Computed values

DFT-PBEsol run on trigonal Al5Ni4Ru in P3m1, at 2 GPa finished: volume = 12.7 Å³ per atom
DFT (r2SCAN) run on K2Mg2SbBi in P4mm finished: volume = 32.7 Å³ per atom
DFT (r2SCAN) run on Nb3HfO8 in Pmmm, +1% uniaxial strain along [100] finished: volume = 12.0 Å³ per atom
PET-OMAD-S (machine-learned potential) run on Cu3AgCd2Si2Se8 in C2 finished: volume = 22.6 Å³ per atom
MACE-MPA-0 (machine-learned potential) run on monoclinic RhTl2Cl2Br4 in C2/m finished: volume = 31.8 Å³ per atom
DFT (r2SCAN) run on orthorhombic Al8AsPS4 in Amm2 finished: volume = 20.5 Å³ per atom
DFT (r2SCAN) run on hexagonal MnMg6As2 in P-62m finished: volume = 20.1 Å³ per atom
SCAN run on tetragonal Pt4VGe3 in I4/mmm (remark: doubtful) finished: volume = 15.1 Å³ per atom
DFT (r2SCAN) run on Cu2As2O7 in C2/m, -0.8% uniaxial strain along [001] finished: volume = 12.3 Å³ per atom [measured: unstrained Cu2As2O7 (C2/c): volume = 12.40 Å³/atom (293 K, diffraction)]
DFT-PBEsol run on triclinic HgLi2GeS3Se in P1, P1 order with 50% unlike pairs finished: volume = 22.0 Å³ per atom
DFT-PBEsol run on MgSc2HfO6 in P-6m2 finished: volume = 12.0 Å³ per atom
r²SCAN+rVV10 run on Ti2SnPtS8 in P3m1 finished: volume = 20.3 Å³ per atom
r²SCAN+D3(BJ) run on orthorhombic Bi4Ti in Ibam finished: volume = 28.3 Å³ per atom
HISS run on UIr3 in Pm-3m finished: volume = 15.8 Å³ per atom [measured: volume = 16.28 Å³/atom (diffraction)]
DFT-PBEsol run on BaCa3O4 in Cmmm, at 3 GPa finished: volume = 15.0 Å³ per atom
DFT-PBEsol run on monoclinic Ni2Cu4SiGeO10 in Cm, +1.5% uniaxial strain along [001] (remark: doubtful) finished: volume = 11.4 Å³ per atom
hybrid DFT (HSE06) run on orthorhombic Zn4CdS2Se3 in Imm2, -3% biaxial strain in the (100) plane finished: volume = 22.1 Å³ per atom
PET-OMAD-S (machine-learned potential) run on Bi2S3 in R-3m finished: volume = 23.5 Å³ per atom [measured: Bi2S3 (Pnma): volume = 25.36 Å³/atom (diffraction)]
optB88-vdW run on 2H-niobium diselenide, +3% uniaxial strain along [1-100] finished: volume = 23.4 Å³ per atom [measured: unstrained NbSe2 (P63/mmc): volume = 21.44 Å³/atom (diffraction)]
GAM run on Co8Ga in I4/mmm finished: volume = 11.4 Å³ per atom
WC run on B2 InLa finished: volume = 29.5 Å³ per atom
r²SCAN+rVV10 run on monoclinic SiSbTe3 in Cm, Cm order with 33% unlike pairs finished: volume = 29.3 Å³ per atom
SCAN+rVV10 run on tetragonal Al3Cu2 in I4/mmm finished: volume = 13.6 Å³ per atom
DFT-PBEsol run on orthorhombic SrP6 in Fddd finished: volume = 20.1 Å³ per atom